compound; symmetry; theory; cell volume per atom [A^3/atom]; experimental value
Zn2NCl; #33; r2SCAN; 17; -
ordered KMg0.5Zn0.5F3; #225; r²SCAN+U; 13; -
TlSbSiO6; #163; r2SCAN; 11; -
Li2Pt3B; P4332; r2SCAN; 13; volume 12.84 Å³/atom (diffraction)
In3Zr2Li; #123; PBE; 21; -
Pb2Mg2Ba; #129; r2SCAN; 31; volume 30.27 Å³/atom (diffraction)
CuSr2O3; #71; vdW-DF-cx; 14; volume 14.54 Å³/atom (diffraction)
InTaP2O8; #14; r2SCAN; 17; -
Ba3BO7P; #186; r2SCAN; 16; -
BaB2O4; C2/c; r2SCAN; 14; BaB2O4 (R3c): volume 13.87 Å³/atom (298 K, diffraction)
Sn3Sr5; #140; r2SCAN; 38; volume 36.60 Å³/atom (diffraction)
Sn3InCo4Pa4; #215; r2SCAN; 21; -
H5O2F; #18; r2SCAN; 7; -
ZrSe3; #11; HSE06+D3; 22; volume 23.74 Å³/atom (diffraction)
SnZr3; #139; r2SCAN; 22; SnZr3 (Pm-3n): volume 22.31 Å³/atom (diffraction)
ScI3O9; #173; r2SCAN; 16; ScI3O9 (R-3): volume 14.67 Å³/atom (diffraction)